Formula & Symmetry & Method & Mean atomic volume [A^3/atom] & lab value \\
\hline
CaPt$_{2}$B (calcium platinum boride) & P6$_{2}$22 & DFT-PBE & 16.6 & - \\
LiCuCo$_{4}$O$_{8}$ (lithium copper cobalt oxide) & F$\bar{4}$3m & DFT-r2SCAN & 9.1 & - \\
Co$_{2}$O(PO$_{4}$) & P4$_{1}$22 & r2SCAN+U & 10.9 & - \\
CsTiCl$_{3}$ (cesium titanium chloride) & Imm2 & r2SCAN+rVV10 & 27.1 & - \\
PCl$_{3}$·H$_{2}$O & P2$_{1}$ & r2SCAN+D4 & 20.4 & - \\
TlAg$_{3}$O$_{3}$ (thallium silver oxide) & C2/c & DFT-r2SCAN & 15.5 & - \\
NaBr3 & C2/m & DFT-r2SCAN & 33.2 & - \\
FeThO$_{3}$F$_{2}$ & C2/c & DFT-r2SCAN & 14.4 & - \\
GeSi$_{2}$O$_{6}$ & Fdd2 & DFT-r2SCAN & 15.1 & - \\
Y-Pt-Hg compound YPtHg & P$\bar{6}$2m & DFT-r2SCAN & 21.5 & - \\
Cs-In-Sn compound Cs$_{3}$InSn$_{4}$ & Cmc2$_{1}$ & DFT-r2SCAN & 48.6 & - \\
CsP3O8 & P1 & DFT-r2SCAN & 16.2 & - \\
Sn$_{2}$IF$_{3}$ & Cmcm & DFT-HSE06 & 23.6 & volume 22.97 Å³/atom (diffraction) \\
Pt6Ni4LaSr & P6/mmm, No. 191 & DFT-r2SCAN & 16.9 & - \\
Fe$_{3}$ZrN$_{4}$ (iron zirconium nitride) & Pm$\bar{3}$m & DFT-r2SCAN & 10.3 & - \\
ordered Cs$_{0.5}$K$_{2.5}$OI & Cmmm & DFT-r2SCAN & 31.6 & - \\